SiO2 (space group P6_222) by non-SCC DFTB (tight binding) -> atomic volume 13.0 Å³ per atom; vs lab value: volume = 13.23 Å³/atom (diffraction)
Sc5Ga3N8 (space group Cmmm) by vdW-DF-cx (remark: doubtful: it includes the strain energy of another functional's geometry) -> formation enthalpy -1.58 eV atom⁻¹
Cs2ReF6 (space group P-3m1) by HSE06 -> max. atomic spin moment ms 1.529 Bohr magnetons
Sr2AgAl (space group P2_1/m) by r²SCAN -> formation enthalpy -0.23 eV atom⁻¹
Hg2Cd2STe3 (space group Pmmm) by HSE06 -> calculated bandgap 0.00 eV
PtV (space group P4/mmm) by PBEsol -> atomic volume 13.8 Å³ per atom; vs lab value: volume = 14.08 Å³/atom (diffraction)
C5H7Br2N5 (space group Pnma), on the lattice of C5H7Cl2N5 by r2SCAN+D3(BJ)+SOC -> calculated lowest direct band-gap energy E_dir 2.701 eV
Nd2CuO4 (space group I4/mmm) by r²SCAN -> formation enthalpy -2.76 eV atom⁻¹